First-principles data

InMnAgSe3 (space group No. 1) by HSE06 => net spin moment 0.00 μB/atom
titanium aluminide (TiAl) (space group No. 227) by PBEsol => net spin moment 0.57 μB/atom
VBaO2H (space group No. 123) by r2SCAN => net spin moment 0.40 μB/atom
MoPt2Se4Te2 (space group C2/m) by r2SCAN+rVV10 => net spin moment 0.27 μB/atom
NiPtFe (space group No. 107), +1.6% equibiaxial strain in (110) by AM05 => net spin moment 1.27 μB/atom
CaFeS2O8 (space group C2/m) by r2SCAN => net spin moment 0.33 μB/atom
CuCoMo6 (space group No. 200) by BLYP => net spin moment 0.08 μB/atom
ReLi2Br4Cl2 (space group No. 2) by HSE06 (remark: not the ground state) => net spin moment 0.33 μB/atom
CaMn2P2 (space group P-3m1) by HSEsol (remark: doubtful: it relaxed to a cell whose proportions differ from the given one's by over 8%) => net spin moment 2.00 μB/atom
Mn3HgSeTe3 (space group No. 156), with the lattice vectors of HgZn3SeTe3 by PBEsol => net spin moment 1.80 μB/atom
Zr2Co2Ag (space group Immm) by r2SCAN => net spin moment 0.15 μB/atom
Pt3Co (space group No. 166) by LDA => net spin moment 0.67 μB/atom; vs experiment: Co0.25Pt0.75 (Pm-3m): saturation moment per atom = 0.7 μB
infinite-layer NiLaO2, -0.8% equibiaxial strain in (001) by LDA => net spin moment 0.00 μB/atom
wolframite-type nickel molybdate, -1% equibiaxial strain in (001) by HSE06 (remark: not the ground state) => net spin moment 0.33 μB/atom
BiPtEr (space group No. 216), (001) plane strained biaxially by +2%, remaining dimensions unchanged by PBEsol => net spin moment 0.91 μB/atom
Pt5Mn (space group No. 65) by r2SCAN => net spin moment 0.87 μB/atom
Ni2TiSi2 (space group No. 127) by LAK => net spin moment 0.06 μB/atom
MnFe2Si (space group Fm-3m), +1.5% uniaxial strain along [001], other dimensions held by HSE06 => net spin moment 2.21 μB/atom; vs experiment: unstrained MnFe2Si (L2_1, Fm-3m): saturation moment per atom = 0.583 μB
cuprous fluoride (CuF) (space group No. 139) by r2SCAN+rVV10 => net spin moment 0.04 μB/atom
CsCl-type MnNi, uniaxially strained by -1.6% along [110] by rSCAN => net spin moment 2.37 μB/atom
AuLiNi6Pt4 (space group No. 139), with the lattice vectors of Pt4Pd6LiAu by r2SCAN => net spin moment 0.54 μB/atom
Gd2Cu2GeSn (space group P-6m2) by r2SCAN => net spin moment 2.37 μB/atom
SbCrF6 (space group No. 148) by TM => net spin moment 0.38 μB/atom
Ni2BaGe2O7 (space group No. 139) by HSE06 (remark: not the ground state) => net spin moment 0.33 μB/atom
NiGeF6 (space group R-3) by r2SCAN => net spin moment 0.25 μB/atom
MoTeS4 (space group No. 10), (100) plane strained biaxially by +3%, remaining dimensions unchanged by HSE06 => net spin moment 0.33 μB/atom
Co6TiZr2Sc3 (space group No. 65) by r2SCAN (remark: doubtful: two programs disagree under PBEsol) => net spin moment 0.29 μB/atom
PtCuF6 (space group No. 148), uniaxially strained by -2% along [0001] by HSE06 => net spin moment 0.12 μB/atom
L12 trinickel aluminide by PBEsol => net spin moment 0.18 μB/atom; vs experiment: saturation moment per atom = 0.0575 μB (L12)
AgNiP (space group F-43m), on the lattice of CuNiP by LDA => net spin moment 0.00 μB/atom
Mn3FeRh2 (space group P4/mmm) by LAK => net spin moment 2.55 μB/atom
L10 MnPd (space group P4/mmm), -0.75% uniaxial strain along [110] by LDA => net spin moment 0.00 μB/atom